{"compound": "Ge-doped GaAs (2×10¹³ cm⁻³) under +0.52% strain", "method": "VASP (PBEsol)", "remark": "the next with an even envelope", "energy separation to the next level [meV]": 16.5}
{"compound": "Na-doped SnS (10^16.3 cm⁻³) grown at 300 °C with an anion share of 1", "method": "VASP (PBEsol with hybrid band edges)", "log10 p (cm^-3)": 18.29, "E_A − E_V [eV]": 0.00140, "dopant chemical potential relative to saturation [eV]": -0.566}
{"compound": "copper (111) held at 400 °C under a pressure of 100 Pa", "method": "RPBE", "lowest swap energy with the first subsurface layer [eV]": 0.00, "ΔE‡(O + H) [eV]": 1.06}
{"compound": "La3Ru", "space_group": "Pnma, #62", "system": "(0 1 1) surface plane", "method": "DFT (PBE)", "E_vac − E_F [eV]": 2.59}
{"compound": "ThSn2O4", "space_group": "I4/mmm", "method": "vdW-DF-cx", "ΔE_f [eV per atom]": -2.45}
{"compound": "BaLaCuO4", "space_group": "I4mm, #107", "method": "r2SCAN meta-GGA", "largest atomic magnetic moment [μB]": 0.74, "magnetic polarization J [T]": 0.00, "E(lowest non-FM order) − E(FM) [meV per magnetic atom]": -142}
{"compound": "solid solution of 43 mol% AlAs in GaAs, Zn-doped at a level of 10^18.4 cm⁻³, after growth at 900 °C with anion share 0.55", "method": "Our DFT code (r²SCAN)", "log10 p (cm^-3)": 18.18, "E_A − E_V [eV]": 0.0488, "dopant chemical potential relative to saturation [eV]": -0.974}
{"compound": "ReAlSi", "space_group": "Cmcm, #63", "system": "pH: 7", "method": "a Pourbaix diagram (r²SCAN, with tabulated energies of ions and oxides)", "Pourbaix decomposition energy at pH 7 and 0 V [eV per atom]": 2.42, "fraction of non-O, non-H atoms dissolved or released as gas at pH 7 and 0 V [%]": 0.0, "volume of O-bearing solid corrosion products normalized to the volume of material consumed (pH 7, 0 V)": 2.0}
{"compound": "CaZnSi3O8", "space_group": "P-1, #2", "system": "neutral V_O center, O-rich growth conditions", "method": "r2SCAN meta-GGA", "formation enthalpy [eV]": 5.12}
{"compound": "MgBe2N2", "space_group": "P-3m1", "method": "HSE06 hybrid DFT", "calculated direct band gap [eV]": 6.60}
{"compound": "LiBa4Cu3O6", "space_group": "Im-3m, #229", "method": "r2SCAN meta-GGA", "magnetic moment [μB/atom]": 0.00}
{"compound": "hcp Cd", "space_group": "P6_3/mmc, #194", "system": "(10-10) surface plane", "method": "r²SCAN+rVV10", "E_vac − E_F [eV]": 4.11, "observed": "Cd (P63/mmc): work function = 4.22 eV (relatively uncertain, contact potential difference)"}
{"compound": "YCl", "space_group": "R-3m, #166", "method": "r²SCAN+rVV10", "remark": "the magnetic order is undecided", "magnetic moment [μB/atom]": 0.42}
{"compound": "Pd(100)|MgO|NiO|MgO at −0.2% strain", "method": "PBE+U", "E_vac − E_F [eV]": 3.47, "E_order [meV]": 105, "2D stress of the film [N/m]": -23.8, "separation work [J/m^2]": 0.699}
{"compound": "ThRhSbP", "space_group": "P4/nmm", "method": "DFT (PBEsol)", "ΔE_f [eV per atom]": -0.97}
{"compound": "La", "space_group": "P6/mmm", "method": "DFT (PBE)", "calculated band gap [eV]": 0.00, "observed": "La (phase not stated): band gap = 0 eV (a metal, no gap)"}
{"compound": "cubic GaN, doped with 10^16 cm⁻³ Mg, grown at 950 °C with anion share 0.7", "method": "VASP (PBEsol with hybrid band edges)", "E_A − E_V [eV]": 0.127}
{"compound": "LaNi3", "space_group": "R-3m", "method": "r2SCAN meta-GGA", "atomic volume [Å³/atom]": 15.0, "observed": "volume = 15.56 Å³/atom (diffraction)"}
{"compound": "SnO2", "space_group": "Pnma", "method": "r2SCAN meta-GGA", "ΔE_f [eV per atom]": -1.77, "observed": "SnO2 (rutile, P42/mnm): formation enthalpy = -138.8 kcal/mol"}
{"compound": "ScInSi", "space_group": "Cmcm, #63", "method": "r2SCAN meta-GGA", "ρ [g cm⁻³]": 5.16, "energy above the convex hull of competing phases [meV per atom]": 99, "E_coh [eV per atom]": 4.18, "D(E_F) [per eV per atom]": 0.54}
{"compound": "TmCu4Ag", "space_group": "F-43m, #216", "method": "r2SCAN meta-GGA", "ρ [g cm⁻³]": 10.16, "energy above the convex hull of competing phases [meV per atom]": -45, "D(E_F) [per eV per atom]": 0.57}
{"compound": "Na3VO4", "space_group": "I-43m, #217", "method": "r2SCAN meta-GGA", "atomic volume [Å³/atom]": 12.5}
{"compound": "HgCd2F6", "space_group": "P-3m1, #164", "system": "(0001) surface plane", "method": "DD-RSH-CAM, with the vacuum from r²SCAN+rVV10", "ionization energy (IE) calculated with the DD-RSH-CAM hybrid functional [eV]": 11.17, "electron affinity (EA) from the DD-RSH-CAM hybrid functional [eV]": 4.29}
{"compound": "ZrAgAu", "space_group": "Cmcm", "method": "r²SCAN+rVV10", "remark": "the magnetic order is undecided", "magnetic moment [μB/atom]": 0.12}